In3GaSe3S in Pm, no. 6 | PBE0@PBE | calculated bandgap 1.8 eV
millerite (NiS) in R3m, (11-20) surface, 4.7 Å film | DFT (LDA) | calculated bandgap 0.0 eV [measured: bulk NiS (hexagonal NiAs-type, low-temperature phase, P63/mmc): band gap = 0.15 eV (single crystal, optical reflectivity)]
CrB (chromium monoboride) in Cmcm, no. 63 | WC | calculated bandgap 0.0 eV [measured: band gap = 0 eV (orthorhombic, Bf type, metallic, no gap)]
CdSnO3 (cadmium metastannate), (0001)-oriented film, slab thickness of about 15 Å, surface indexed in the ordered cell | DFT (LDA) | calculated bandgap 1.5 eV
AlInTeSe, 2D sheet | DFT-r2SCAN | calculated bandgap 1.8 eV
SrCaRu2O6 in I-42m, no. 121 | DFT-PBE | calculated bandgap 0.0 eV
ordered AlP0.5As0.5 (11-20) in R3m, no. 160, 7.9 Å thin film | PBE+D4 | calculated bandgap 1.2 eV
BiSbSTe2 in R3m | PBE+D3(BJ) | calculated bandgap 0.3 eV